Calculated properties

- PbHf(BO3)2 in R-3: DFT-r2SCAN net magnetic moment μ 0.00 μB per atom
- barite-type lead sulfate: DFT-HSE06 mean atomic volume 13.8 A^3/atom
- Li4Mg3In4Cl14 in Cmmm: the Bethe-Salpeter equation (on r2SCAN's bands) Eb^BSE (lowest singlet exciton) 0.571 eV, E(first bright exciton) − E(S1) 0.000 meV, energy difference ΔE between the first non-dark singlet state and the lowest singlet state 0.000 meV, total oscillator strength of the lowest bright exciton 0.61 per nm³, first bright exciton's oscillator strength in its most strongly absorbed polarisation 1.8 per nm³
- CrSb2S4I in C2/m: DFT-HSE06 theoretical band gap 1.50 eV
- MgHgO2 in P63/mmc: an optimally tuned hybrid (PBE-based, with a spin-orbit correction) theoretical direct–fundamental bandgap difference (optimally tuned hybrid functional) 0.29 eV
- LiCaSb in Pnma: HSE06+D3 net magnetic moment μ 0.00 μB per atom
- Hg3I in I4/mmm: r2SCAN+rVV10 net magnetic moment μ 0.00 μB per atom
- K3BaBiTe in P-6m2: r2SCAN+rVV10 ΔHf -1.04 eV atom⁻¹
- Sr7NiGe in P-6m2, wavelength: 633, thickness: 10: PBEsol, from the optical spectrum ωp,intra 2.17 eV
- Hf4CN2S2 in P-3m1, wavelength: 633, thickness: 10: DFT-PBEsol minimum principal-axis plasma energy ħω_p,min 1.45 eV, energy width ΔE of the transparent range above the lowest plasmon resonance 0.00 eV, reflectance (633 nm) 44 %, −ε′/ε″ (633 nm) 0.00, L* colour parameter 63, a* (+ red, − green) 10
- SrLaSe2 in P4/nmm: DFT-r2SCAN net magnetic moment μ 0.00 μB per atom
- HfTiInC in P63mc: r2SCAN+rVV10, from the optical spectrum ωp,intra 3.83 eV
- lanthanum hexaboride in Pm-3m: r2SCAN, Reuss's bound at 300 K BR (300 K, r2SCAN) 173 GPa; vs lab value: bulk modulus = 163.2 GPa (single crystal, 300 K, derived from measured elastic constants, sound velocity)
- Ca6La6O3(BO3)8 in P-62m: DFT-r2SCAN theoretical density 4.54 g/cc, formation energy with respect to competing phases 17 meV/atom, atomization energy per atom 6.73 eV atom⁻¹
- 1T-tantalum disulfide: r2SCAN+rVV10, from the optical spectrum ωp,intra 4.74 eV; vs lab value: TaS2 (P63/mmc): plasma energy = 2.98 eV (roughly, in the basal plane, from the integrated optical conductivity, on a single crystal)
- CdI2-type magnesium iodide: DFT-r2SCAN maximum eigenvalue of the hole effective-mass tensor 2.89 m0, splitting between the top two valence bands at the VBM 0.09 eV, minimum CB to CB+1 separation ΔE_min around the CBM 1.37 eV, minimum energy spacing between the highest and second-highest valence bands near the band edge 0.00 eV, r²SCAN mean in-plane hole mass 2.89 m0
- Cr2SeS2 in C2/m: r2SCAN+rVV10 net magnetic moment μ 0.00 μB per atom
- SrCu3Te3 in R3m: DFT-r2SCAN ΔHf -0.56 eV atom⁻¹
- YNb3S6 in Cm, temperature: 300: Boltzmann equation in PET-MAD, on a structure that the potential relaxed and DFT didn't directionally averaged lattice contribution to the thermal conductivity at 300 K (MLFF + BTE) 9.81 W/(m·K), largest principal value of the lattice thermal conductivity tensor at 300 K (machine learning interatomic potential, phonon BTE) 12.84 W/(m·K), phonon thermal conductivity κph in the direction where it is lowest, from the Boltzmann equation with an ML potential at 300 K 5.04 W/(m·K), κL anisotropy (max/min) at 300 K from the phonon BTE with an ML potential 2.55, average isotopically pure lattice thermal conductivity at 300 K (BTE, machine-learning potential) 9.87 W/(m·K), average fractional linewidth Γ/ω at T = 300 K from the phonon BTE with an ML potential 0.5 %
- Li2UF6 in P31m: DFT-HSE06 theoretical direct band gap 3.55 eV, theoretical density 5.99 g/cc
- AsPTe2I2 in P3m1: DFT-HSE06 theoretical band gap 1.24 eV
- TlPbAcCl6 in Imm2: r2SCAN+rVV10 low-frequency dielectric constant 16.1
- Si2(OH)3F5 in P1: r2SCAN+rVV10 ΔHf -2.54 eV atom⁻¹
- cristobalite-type boron phosphate: DFT-HSE06 theoretical band gap 9.53 eV
- Lu2(CN2)Br4 in C2/m: r2SCAN+D4 net magnetic moment μ 0.00 μB per atom
- Na2TiO3 in C2/m: HSE06, of the electrons alone, at long wavelengths refr. index 1.832, linear birefringence 0.293
- SrBi5 in P4/mmm: DFT-r2SCAN solar absorptivity of a planar surface 19 %, −ε′/ε″ (633 nm) 1.45, reflectance (633 nm) 80 %, visible light transmittance of a film 10 nm thick 25 %
- K2Ag2SnTe4 in Fmm2: r2SCAN+rVV10 net magnetic moment μ 0.00 μB per atom
- BaSmO(BO3) in P-6m2: DFT-r2SCAN max. k_t² 4.7 %, highest longitudinal piezoelectric charge constant 13.4 pC/N, highest longitudinal piezoelectric stress constant 1.39 C m⁻², maximum effective transverse piezoelectric coefficient e31,f 1.95 C m⁻², piezoelectric voltage coefficient g33 along the direction of its maximum 50.3 mV m/N, maximum energy harvesting figure of merit e31,f²/ε 15.9 GPa
- BeB2C2 in Pmc21: DFT-r2SCAN ΔHf -0.14 eV atom⁻¹
- bismuth telluroiodide in Pnma: r2SCAN+rVV10 ΔHf -0.34 eV atom⁻¹; vs lab value: BiTeI (P3m1): formation enthalpy = -82.58 kJ/mol (298 K, EMF data of Aliev and Babanly 2008)
- In3AsSe3 in R3m, start: r²SCAN: GW (G0W0@r2SCAN) theoretical band gap 1.58 eV